crystal & symmetry & functional & theoretical bandgap [eV] & expt. \\
\hline
ZnSO4·H2O & C2/c & DFT-HSE06 & 6.63 & - \\
tantalum(V) oxide & Pmmn & DFT-HSE06 & 3.85 & Ta2O5 (phase not stated): band gap = 3.9 eV \\
Tl$_2$Ag$_2$TeS & P2$_1$/m & DFT-HSE06 & 1.05 & - \\
La$_2$CTe & R$\bar{3}$m & r2SCAN+rVV10 & 0.09 & - \\
La$_3$MnAs$_3$O & R3m & DFT-HSE06 & 0.60 & - \\
lithium hexafluorotitanate & P$\bar{3}$1m & DFT-HSE06 & 6.88 & - \\
KLu2F7 & P4/mbm & DFT-HSE06 & 8.32 & - \\
In3GaP4 & Pmn21 & DFT-HSE06 & 1.66 & In0.75Ga0.25P (P63mc): band gap = 1.6 eV (nanostructure, 10 K, photoluminescence assigned to band-to-band emission) \\